Computed values

compound; symmetry; case; experiment; functional; result
La2Te3; R-3m, no. 166; -; -; GGA-PBE; volume 42.6 Å³/atom
Si2N3H; Cmc21, no. 36; -; -; HSE; calculated band gap 6.58 eV
Cs2S2O6; P63mc; -; volume 20.19 Å³/atom (diffraction); r²SCAN; volume 20.4 Å³/atom
B7O4; P-3m1; -; -; r2SCAN+rVV10; net moment 0.00 μB/atom
B7O9F3; R3, no. 146; -; -; GGA-PBE; volume 22.7 Å³/atom
ZrBeP; P63/mmc; no spin; -; r²SCAN; "shear modulus 91 GPa; Young's modulus 227 GPa"
K5TlS3; Imm2, no. 44; -; -; r2SCAN+rVV10; energy of formation -1.10 eV/atom
TlAgS; P21/m, no. 11; -; -; r2SCAN+rVV10; volume 24.4 Å³/atom